{"formula": "CoFe", "sg": "R-3m", "case": "ε_[0001] = -0.75%, uniaxial", "experiment": "unstrained CoFe (Pm-3m): volume = 11.66 Å³/atom (diffraction)", "xc": "GGA-PBEsol", "volume [Å³/atom]": 10.8}
{"formula": "Pb2ZrTiO6", "sg": "P4/mmm", "xc": "LAK", "volume [Å³/atom]": 13.8}
{"formula": "GeSi3O8", "sg": "C2/m", "case": "-1.5% biaxial strain in the (100) plane", "xc": "GGA-PBEsol", "volume [Å³/atom]": 8.1}
{"formula": "Mo2As2O", "sg": "R-3m", "case": "ε_[0001] = -1.5%, uniaxial", "xc": "GGA-PBEsol", "volume [Å³/atom]": 19.3}